Computed values

RuO2 (ruthenium oxide) (P42/mnm), biaxially strained by +3% in the (001) plane / PET-MAD-S 1.6 (machine-learned potential) / volume 10.8 Å3/atom; vs measured: unstrained RuO2 (P42/mnm): volume 10.45 Å³/atom (diffraction)
rock-salt barium sulphide, at 1.5 GPa / GGA-PBEsol / volume 31.0 Å3/atom; vs measured: BaS (Fm-3m) at ambient pressure: volume 32.58 Å³/atom (diffraction)
Rb2SiF6 (rubidium fluosilicate) (Fm-3m) / GGA-PBEsol / volume 16.6 Å3/atom
fluorite-type cobalt disilicide, +1.5% [001] uniaxial strain / PET-MAD-S 1.6 (machine-learned potential) / volume 12.5 Å3/atom; vs measured: unstrained CoSi2 (Fm-3m): volume 12.87 Å³/atom (diffraction)
OsAl (Pm-3m) / LAK / volume 13.6 Å3/atom
boron subarsenide (B6As) / PET-OMat-S+D3(BJ) (machine-learned potential) / volume 9.1 Å3/atom
Cu (copper), biaxially strained by -0.75% in the (001) plane / ADP (force field) / volume 11.8 Å3/atom; vs measured: unstrained Cu (Fm-3m): volume 11.58 Å³/atom (diffraction)
rutile germanium oxide (P42/mnm) / SCAN / volume 9.4 Å3/atom; vs measured: volume 9.22 Å³/atom (diffraction)
AlPO4 (aluminum orthophosphate) (I-4) / GGA-PBEsol / volume 15.8 Å3/atom; vs measured: AlPO4 (P3121): volume 12.86 Å³/atom (diffraction)
SrGaGeH (P3m1), biaxially strained by +1% in the (0001) plane / vdW-DF-C09 / volume 19.2 Å3/atom
RuPtAgGa (F-43m) / PET-OMAD-S (machine-learned potential) / volume 14.6 Å3/atom
RuPtAgAl (F-43m) / AM05 / volume 14.6 Å3/atom
TiSi2C3 (P3m1) / LDA / volume 10.9 Å3/atom
NbAs (niobium arsenide) (P-6m2) / LDA / volume 16.9 Å3/atom; vs measured: NbAs (I41md): volume 17.39 Å³/atom (diffraction)
tetragonal lead titanium oxide (P4mm), at 8 GPa / PET-MAD-S 1.6 (machine-learned potential) / volume 11.8 Å3/atom; vs measured: PbTiO3 (P4mm) at ambient pressure: volume 12.62 Å³/atom (298 K, diffraction)
Zr2TaHfN4 (P-6m2) / MACE-MPA-0 (machine-learned potential) / volume 11.6 Å3/atom
WMoCuAl5 (P4/mmm) / GGA-PBEsol / volume 14.4 Å3/atom
CoAl5 (P2/m) / EAM (force field) / volume 15.6 Å3/atom
WC-type molybdenum phosphide / GGA-PBE / volume 14.5 Å3/atom; vs measured: volume 14.35 Å³/atom (diffraction)
ordered In0.5Al0.5P (P3m1) / GFN1-xTB (tight binding) / volume 23.8 Å3/atom
alpha-quartz SiO2 (P3121) / GGA-PBEsol / volume 12.9 Å3/atom; vs measured: volume 12.56 Å³/atom (diffraction)
In2GaN3 (P-3m1) / GGA-PBEsol / volume 11.5 Å3/atom
delafossite CuGaO2 (R-3m), +1% biaxial strain in the (0001) plane / GGA-PBEsol / volume 11.1 Å3/atom; vs measured: unstrained CuGaO2 (R-3m): volume 11.32 Å³/atom (diffraction)
Rb2PdF6 (Fm-3m) / PET-MAD-S 1.6 (machine-learned potential) / volume 17.2 Å3/atom; vs measured: volume 17.48 Å³/atom (diffraction)